Simulation summary

When YS2VO8 in Aem2, no. 39 is calculated with PBE+U, the length of lattice vector a is 10.59 Å, the unit-cell parameter b is 7.266 Å and the c is 8.188 Å. We ran DFT-PBEsol on L10 NiFe (at 6 GPa) and found that its length of lattice vector a is 2.442 Å, its c is 3.509 Å, its crystallographic density Dx is 9.086 g/cm³, its average nearest-neighbour interatomic distance is 2.442 Å, its shortest center-to-vertex distance in the Ni coordination polyhedron is 2.442 Å and its maximum first-shell Ni–neighbour separation r_max is 2.462 Å. In experiments on NiFe (tetrataenite, P4/mmm) at ambient pressure, the density is 8.28 g/cm³. In experiments on NiFe (tetrataenite, tetraauricupride type, P4/mmm) at ambient pressure, a = 2.533, c = 3.582 Å (primitive tetragonal cell, Z=1). We ran DFT-PBE on LuNi5 in P6/mmm, no. 191 and found that its length of lattice vector a is 4.837 Å, its c is 3.959 Å, its crystallographic density Dx is 9.697 g/cm³ and its average nearest-neighbour interatomic distance is 2.482 Å. In experiments on it, a = 4.834, c = 3.969 Å (diffraction). When WMoN2 in P63/mmc, no. 194 is calculated with DFT (r2SCAN), the length of lattice vector a is 2.852 Å, the c is 11.50 Å, the crystallographic density Dx is 12.62 g/cm³, the average nearest-neighbour interatomic distance is 2.160 Å, the shortest center-to-vertex distance in the W coordination polyhedron is 2.134 Å and the maximum first-shell W–neighbour separation r_max is 2.134 Å. We ran DFT-PBEsol on Ge2SiN4 in R3m and found that its length of lattice vector a is 5.723 Å, its c is 14.00 Å, its crystallographic density Dx is 5.755 g/cm³ and its average nearest-neighbour interatomic distance is 1.872 Å. We ran PBE+U on CoAl4O7 in C2/c, no. 15 and found that its length of lattice vector a is 12.46 Å, its unit-cell parameter b is 8.754 Å, its c is 5.343 Å and its cell angle beta (conventional cell) is 106.1 deg. When BaHfNi4Al6 in P6/mmm, no. 191 is calculated with DFT-PBEsol, the length of lattice vector a is 5.272 Å, the c is 7.932 Å, the crystallographic density Dx is 6.198 g/cm³, the average nearest-neighbour interatomic distance is 2.565 Å, the shortest center-to-vertex distance in the Ni coordination polyhedron is 2.450 Å and the maximum first-shell Ni–neighbour separation r_max is 2.550 Å. When LiNbS3 in R3c, no. 161 is calculated with DFT (r2SCAN), the length of lattice vector a is 6.299 Å, the c is 17.05 Å, the crystallographic density Dx is 3.334 g/cm³, the average nearest-neighbour interatomic distance is 2.349 Å, the shortest center-to-vertex distance in the Nb coordination polyhedron is 2.303 Å and the maximum first-shell Nb–neighbour separation r_max is 2.303 Å. We ran DFT-PBE on cubic perovskite BaTiO3 (-1.2% biaxial strain in the (111) plane) and found that its length of lattice vector a is 4.006 Å, its crystallographic density Dx is 6.025 g/cm³, its average nearest-neighbour interatomic distance is 2.165 Å, its shortest center-to-vertex distance in the Ba coordination polyhedron is 2.815 Å, its maximum first-shell Ba–neighbour separation r_max is 2.850 Å and its relative change in the (111) interplanar spacing is 0.640 %. Experimentally, unstrained BaTiO3 (cubic perovskite, Pm-3m) has a = 4 Å and a density of 6 g/cm³ (approximate). When Si6C5Ge in Cm, no. 8 is calculated with DFT-PBEsol, the length of lattice vector a is 16.96 Å, the unit-cell parameter b is 3.149 Å, the c is 5.289 Å, the crystallographic density Dx is 3.540 g/cm³, the average nearest-neighbour interatomic distance is 1.928 Å and the cell angle beta (conventional cell) is 90.22 deg. We ran DFT-PBE on scheelite-type NaO4I in I41/a, no. 88 (+3% biaxial strain in the (001) plane) and found that its length of lattice vector a is 5.596 Å, its c is 11.89 Å, its crystallographic density Dx is 3.816 g/cm³, its average nearest-neighbour interatomic distance is 1.938 Å, its shortest center-to-vertex distance in the Na coordination polyhedron is 2.613 Å and its maximum first-shell Na–neighbour separation r_max is 2.705 Å. In the lab, unstrained NaO4I (I41/a) shows a density of 4.17 g/cm³. In the lab, unstrained NaO4I (scheelite, I41/a) shows a = 5.34, c = 11.956 Å (303 K, X-ray powder diffraction). We ran DFT-PBE on Ta2NbMoCo8 in P3m1, no. 156 (+2.4% biaxial strain in the (0001) plane) and found that its length of lattice vector a is 4.862 Å, its c is 7.565 Å, its crystallographic density Dx is 10.96 g/cm³, its average nearest-neighbour interatomic distance is 2.486 Å, its shortest center-to-vertex distance in the Nb coordination polyhedron is 2.745 Å and its maximum first-shell Nb–neighbour separation r_max is 3.000 Å.